Formula	Space group	Case	measured	Functional	Result
InTaO₄	Cmcm	-	-	HSE06	calculated minimum direct band gap 5.024 eV; hole effective mass (harmonic mean over directions) 1.384 m_e
CuNbSe₃	C2/m	-	-	HSE06	calculated minimum direct band gap 0.600 eV
Pb3Sc2O6	I4/mmm	-	-	DD-RSH-CAM	calculated minimum direct band gap 2.513 eV
YAlO₂S	P4mm	-3.6% biaxial strain parallel to (001), zero out-of-plane strain	-	WC	calculated minimum direct band gap 3.406 eV
C₁₈H₂₂P₂O₄	P1̄	-	-	HSE06+D3	calculated minimum direct band gap 4.188 eV
K₄Pt₂Te₃Se	Cm	+1.6% biaxial strain parallel to (100), zero out-of-plane strain	-	r2SCANh	calculated minimum direct band gap 1.968 eV
PbBrCl	Cmmm	-	-	PBEsol+SOC	calculated minimum direct band gap 2.337 eV
6H-SiC	P6₃mc	+2.25% shear deformation between [11̄00] and [112̄0]	unstrained SiC (6H, P63mc): hole mass 1 m_e; unstrained SiC (cubic, F-43m): smallest direct gap 6.0 eV (300 K)	HSE06	calculated minimum direct band gap 4.087 eV; hole effective mass (harmonic mean over directions) 0.647 m_e; median ħω of optical transitions 8.893 eV; E_strain 3.346 meV per atom; shear stress 4.639 GPa
Ca₂ZnWO₆	Fm3̄m	-	-	HSE06@PBE	calculated minimum direct band gap 4.894 eV
SrCu₃InS₄	Ama2	-	-	r²SCAN	calculated minimum direct band gap 1.219 eV
Li₆UO₆	R3̄m	ε_[11̄00] = +1%, uniaxial	-	HSE06	calculated minimum direct band gap 4.049 eV
AlTeF	P1̄	-	-	HSE06+D3(BJ)	calculated minimum direct band gap 3.033 eV
B₈P₆SbAs	Amm2	-	-	HSE06	calculated minimum direct band gap 1.839 eV; hole effective mass (harmonic mean over directions) 0.276 m_e
chalcopyrite MgSiAs₂	-	+0.75% shear deformation between [100] and [001]	unstrained MgSiAs2 (I-42d): band gap 1.83 eV	HSE06	calculated minimum direct band gap 1.839 eV; median ħω of optical transitions 5.077 eV; E_strain 0.194 meV per atom; shear stress 0.354 GPa
C10H14O4Pd	P-1	-	-	LDA	calculated minimum direct band gap 2.006 eV
C₃H₆N₁₀Se₃	P1	under 2 GPa pressure	-	LDA	calculated minimum direct band gap 0.489 eV